| Compound | Space group | Case | Functional | Remark | Result | expt. |
|---|---|---|---|---|---|---|
| Ca-Ru-Ir-Sn compound Ca₂RuIrSn₄ | Amm2 | Sr incorporated on the Ca sublattice (next to 3 Ir and 10 Sn), 1 of 8 replaced | HSE06 | - | near-Fermi-level density of states (DOS, window half-width ≈ 0.4 eV) 0.362 states/eV per atom | - |
| CsYbS2 | R-3m | - | PET-OMat-S (machine-learned potential) | - | volume 28.4 Å³ per atom | - |
| Al₃In₂PAs₄ | Cm | (010)-oriented surface, 4.1 Å slab | MACE-MPA-0 (machine-learned potential) | - | γ_surf 0.51 J m⁻² | - |
| Fr4RbBr5 | Immm | (010) surface, 7.3 Å film | sX-LDA | - | ionization potential (IP) 6.38 eV | - |
| FeSO4 | Pmn21 | - | HSE06 | not the ground state | volume 11.3 Å³ per atom | FeSO4 (Pnma): volume = 11.81 Å³/atom (293 K, diffraction) |
| lanthanum carbide (LaC₈) | P6/mmm | (101̄1)-oriented surface, 12.7 Å slab | PBEsol | - | electron work function 2.06 eV | - |
| Au-Ag-Al compound Au₁₄AgAl | P4/mmm | neutral vacant Au site (site 4 of 5), 32-atom simulation cell | HSE06 | - | near-Fermi-level density of states (DOS, window half-width ≈ 0.4 eV) 0.238 states/eV per atom | - |
| titanium lead aluminum oxide (Ti₁₁PbAl₄O₂) | Pm | close dopant pair | r2SCAN | - | energy of the pair relative to the two isolated defects -0.131 eV | - |
| CrSeI | Pmmn | sheet, 1 layer | r2SCAN+rVV10 | - | largest on-site spin moment 3.055 μB | - |
| scandium zinc oxide (Sc₃ZnO) | Pm3̄m | neutral vacant Zn site, 40-atom simulation cell | PBEsol | - | near-Fermi-level density of states (DOS, window half-width ≈ 0.4 eV) 0.666 states/eV per atom | - |
| strontium nickel ruthenium germanide (Sr₂NiRu₃Ge₄) | C222 | - | HSEsol | - | calculated band gap E_g 0.00 eV | - |
| Hf2PtS3Se3 | - | neutral S vacancy (site 1 of 3) in a sheet, 27-atom cell, from the pure elements | r2SCAN | - | defect formation enthalpy ΔH_f 2.00 eV | - |
| Cu2HgGeS3Te | Cm | (010) surface, 7.9 Å film | HISS+SOC | - | calculated band gap E_g 2.47 eV | - |
| SnSr₂O₂S₂ | C2/m | (010)-oriented surface, 7.6 Å slab | r2SCAN | - | E_vac − E_CBM 2.40 eV | - |
| Ta-Rh compound Ta₂Rh₃ | Fdd2 | (010)-oriented surface, 13.1 Å slab | LDA | doubtful: it includes the strain energy of another functional's geometry | γ_surf 3.36 J m⁻² | - |
| Mo-Co-Ga compound MoCoGa | I4mm | neutral vacant Ga site, 27-atom simulation cell | PBEsol | - | near-Fermi-level density of states (DOS, window half-width ≈ 0.4 eV) 0.672 states/eV per atom; largest on-site spin moment 0.000 μB | - |
| Ta-Nb-W-Co compound TaNb₂WCo₈ | P3m1 | - | HISS | - | near-Fermi-level density of states (DOS, window half-width ≈ 0.4 eV) 0.699 states/eV per atom | - |
| HfBa₂S₂Se₂ | I4/mmm | (100)-oriented surface, 12.3 Å slab | LDA | - | E_vac − E_CBM 3.91 eV | - |
| NiCaPN | - | film, in (100) orientation,, thickness: approx. 7 Å, indexing: ordered cell, substitution: Pb for outermost Ca | WC | - | electron work function 3.39 eV | - |
| Ir-Ni-Cu-Al compound IrNiCu₂Al₄ | Cmm2 | - | AM05 | - | near-Fermi-level density of states (DOS, window half-width ≈ 0.4 eV) 0.287 states/eV per atom | - |
| Sn2Si5 | C2/m | (001) surface, 9.2 Å film, hydrogen-capped | r2SCAN | - | surface energy referenced to the bulk and molecular H₂ 0.386 J m⁻² | - |
| Sr-Pd-Zn-Sn compound SrPdZnSn₂ | P4/nmm | (100)-oriented surface, 6.8 Å slab | MACE-MPA-0 (machine-learned potential) | - | γ_surf 0.68 J m⁻² | - |
| Ni₂SeTe₂ | P1̄ | - | PBEsol | - | formation energy per atom -0.19 eV atom⁻¹ | - |
| potassium ruthenium oxide (KRuO₃) | R3̄m | (101̄1)-oriented surface, 8.9 Å slab | SevenNet-l3i5 (machine-learned potential) | - | γ_surf 0.23 J m⁻² | - |